Calculated properties

## In<sub>3</sub>Ga<sub>2</sub>AlN<sub>6</sub> [Cm, monoclinic], ε_[001] = +0.5%, uniaxial
PBE results
volume: 13.6 A^3/atom

## HgRuPBi [R3m, rhombohedral]
SevenNet-0 (machine-learned potential) results
volume: 22.7 A^3/atom

## CoCuInSb [Pmn2<sub>1</sub>, orthorhombic], -1.2% isotropic strain within the (001) plane
PBE results
volume: 17.9 A^3/atom

## Fe [I4/mmm, tetragonal]
MEAM (force field) results
volume: 11.7 A^3/atom
observed: Fe (Im-3m): volume = 11.76 Å³/atom (298 K, diffraction)

## CrCoSb<sub>4</sub> [P2/m, monoclinic]
PET-OMat-S (machine-learned potential) results
volume: 21.4 A^3/atom

## BaSrTi<sub>2</sub>O<sub>6</sub> [Pmm2, orthorhombic]
CHGNet 0.3.0 (machine-learned potential) results
volume: 12.9 A^3/atom

## WNbSi<sub>4</sub> [C2/m, monoclinic]
LDA results
volume: 13.7 A^3/atom

## Ni<sub>8</sub>GeSi<sub>7</sub> [Pm, monoclinic], -3% isotropic strain within the (100) plane
PBEsol results
volume: 11.6 A^3/atom

## Ga4AsSb3 [R3m], +1.5% biaxial strain in the (0001) plane
MACE-MPA-0+D3(BJ) (machine-learned potential) results
volume: 27.8 A^3/atom

## CaLi2RbSe4 [I4mm, tetragonal]
LDA results
volume: 21.9 A^3/atom

## CrReS<sub>6</sub> [P4/m, tetragonal], at 10 GPa
r2SCAN results
volume: 18.0 A^3/atom

## GaInO<sub>3</sub> [C2/m, monoclinic]
vdW-DF-cx results
volume: 11.8 A^3/atom
observed: GaInO3 (P63/mmc): volume = 11.42 Å³/atom (diffraction)

## Hg2SeS [P-4m2]
Stillinger-Weber (force field) results
volume: 26.6 A^3/atom

## Ba<sub>2</sub>Si [Fm-3m, cubic]
PBEsol results
volume: 40.0 A^3/atom

## WMo<sub>3</sub>Te<sub>8</sub> [Pmm2, orthorhombic]
rev-vdW-DF2 results
volume: 25.4 A^3/atom

## SnGe4C [P21]
MACE-MPA-0 (machine-learned potential) results
volume: 20.3 A^3/atom

## orthorhombic PtSi [Pnma, orthorhombic], ε_[001] = -1.6%, uniaxial
PET-OMAD-S (machine-learned potential) results
volume: 14.8 A^3/atom
observed: unstrained PtSi (Pnma): volume = 14.95 Å³/atom (diffraction)

## In5P2As3 [Imm2], -1% biaxial strain in the (010) plane
GFN1-xTB (tight binding) results
volume: 27.1 A^3/atom

## Zn2SSe [P3m1], -4.5% biaxial strain in the (0001) plane
PBEsol results
volume: 19.5 A^3/atom

## LuBiAl<sub>2</sub>O<sub>6</sub> [P4/mmm, tetragonal]
SevenNet-0 (machine-learned potential) results
volume: 10.4 A^3/atom

## Ti [Fm-3m], -1.5% biaxial strain in the (110) plane
optB88-vdW results
volume: 16.9 A^3/atom
observed: unstrained Ti (P63/mmc): volume = 17.64 Å³/atom (diffraction)

## As2Sb2SeTe5 [Cm]
LDA results
volume: 28.2 A^3/atom

## Hf3VCN3 [Amm2]
MACE-MPA-0 (machine-learned potential) results
volume: 11.2 A^3/atom

## Ge7Se6Te [C2/m]
MACE-MPA-0 (machine-learned potential) results
volume: 23.3 A^3/atom